Simulation summary

According to PBE, ordered Ba0.8Ca0.2O (I4/mmm) (-1.6% biaxial strain in the (100) plane) has a cell volume per atom of 20 Å^3/atom.
According to rev-vdW-DF2, Al2B4N5As (Cm) (remark: doubtful: the cells may differ in a second way, such as a distortion that only some of them made, so their differences needn't come from the stated change) has a cell volume per atom of 9 Å^3/atom.
At the r²SCAN level, LiAuRe2O8 (I-4) shows a cell volume per atom of 13 Å^3/atom.
At the rigid-ion Morse (force field) level, orthorhombic perovskite BaTiO3 (+2% biaxial strain in the (100) plane) (remark: doubtful) shows a cell volume per atom of 13 Å^3/atom. Experiment gives unstrained BaTiO3 (Amm2) a volume of 12.87 Å³/atom (diffraction).
At the PBE level, Cs6OBr4 (R-3c) (+0.8% biaxial strain in the (0001) plane) shows a cell volume per atom of 46 Å^3/atom.
According to MACE-MPA-0 (machine-learned potential), Ge5Si9 (C2) has a cell volume per atom of 21 Å^3/atom.
According to rigid-ion Morse (force field), MnGeO3 ilmenite (-3.6% uniaxial strain along [0001]) has a cell volume per atom of 10 Å^3/atom. When unstrained MnGeO3 (Pbca) is measured, the volume is 12.20 Å³/atom (diffraction).
According to PBE, TiWSi4 (F222) has a cell volume per atom of 14 Å^3/atom.
At the r²SCAN level, HfNb2N3 (P2/m) (at 15 GPa) shows a cell volume per atom of 11 Å^3/atom.
According to PBE, Ag2PbO2 (C2/c) (-3% biaxial strain in the (001) plane) has a cell volume per atom of 18 Å^3/atom. As measured, unstrained Ag2PbO2 (C2/c) has a volume of 17.34 Å³/atom (diffraction).
At the PET-OMAD-S (machine-learned potential) level, δ-MoN (P63mc) shows a cell volume per atom of 10 Å^3/atom. In experiments on MoN (P63mc), the volume is 10.01 Å³/atom (diffraction).
At the SevenNet-0 (machine-learned potential) level, anatase-type SnO2 (I41/amd) shows a cell volume per atom of 14 Å^3/atom. Experimentally, SnO2 (P42/mnm) has a volume of 11.92 Å³/atom (diffraction).